Within DFT-HSE06, CoTiO3 (R-3) (on the r2SCAN structure) (remark: on the structure from r²SCAN) is found to have an ion-clamped dielectric constant of 5.24. In experiments on CoTiO3 (R-3), the electronic permittivity is 4.08 (ilmenite, single crystal, along c, 300 K, far-infrared reflectivity fit). chalcopyrite zinc tin arsenide (I-42d) was studied in HSE06+D3, where its ion-clamped dielectric constant equals 11.6. As measured, it has an electronic permittivity of 13 (in the basal plane). Within r²SCAN0, pyrite iron disulfide is found to have an ion-clamped dielectric constant of 8.11. In experiments on it, the electronic permittivity is 19.8 (298 K). Within DFT (LDA), BaGd2O5Zn (Pnma) is found to have an ion-clamped dielectric constant of 4.95. 6H-perovskite Ba3O9Sb2Zn was studied in DFT-r2SCAN, where its ion-clamped dielectric constant equals 3.96. Within r²SCANh, LiMgO4V (Cmcm) is found to have an ion-clamped dielectric constant of 3.29. Within HSEsol, chalcopyrite copper gallium sulfide is found to have an ion-clamped dielectric constant of 6.49. In experiments on it, the electronic permittivity is 6.15 (298 K). LiI (Fm-3m) was studied in HSEsol, where its ion-clamped dielectric constant equals 3.99. As measured, it has an electronic permittivity of 3.8.